Computed values

[HSE06] PtRu3 (Pm-3m): N(E) within ~0.4 eV of EF = 0.727 states/eV per atom
[PBEsol] ordered Al0.6Ga0.4As (R3m): mass per unit volume = 4.338 g/cc, mean nearest-neighbour (NN) spacing = 2.454 Å, lattice parameter along the a axis = 4.009 Å, lattice constant c = 49.09 Å, mean bond length between the Al site and its 4 nearest neighbours = 2.455 Å
[r2SCAN] PtIr (R-3m), lattice fixed to that of IrRh: bulk resistivity × MFP, basal plane = 4.307 10⁻¹⁶ Ω m², c-axis resistivity–mean free path product = 3.824 10⁻¹⁶ Ω m²
[r2SCAN] Ge3As4 (P-43m): lowest zone-center optical phonon frequency (negative if imaginary) = 77.74 cm⁻¹
[optPBE-vdW] ordered BiSeI0.25Br0.5Cl0.25 (Cm): me* = 0.28 m_0
[BEEF-vdW] MgTl2S4 (R-3m): E_f = -0.52 eV/atom
[r2SCAN+rVV10] GaFe (Pm-3m): magnetic moment per atom = 1.11 μB/atom
[PBEsol] WRbCs2O3F3 (R3): elastic Debye temperature θD = 202.6 K
[r2SCAN] YVO4 (Cmcm): static k value = 12.3 [lab value: YVO4 (I41/amd): static permittivity 11.03 (polycrystal, microwave TE01δ resonator)]
[r2SCAN-L] ZnPd3 (Pm-3m), (001) plane strained biaxially by -1.5%: volume = 14.8 Å^3/atom
[LDA] Bi2Au3Rb2Cs (R-3m): E_f = -0.33 eV/atom
[PBEsol] ordered Ga0.4Al0.6N (R3m) (remark: without LO-TO splitting): highest Γ-point phonon frequency = 825 cm⁻¹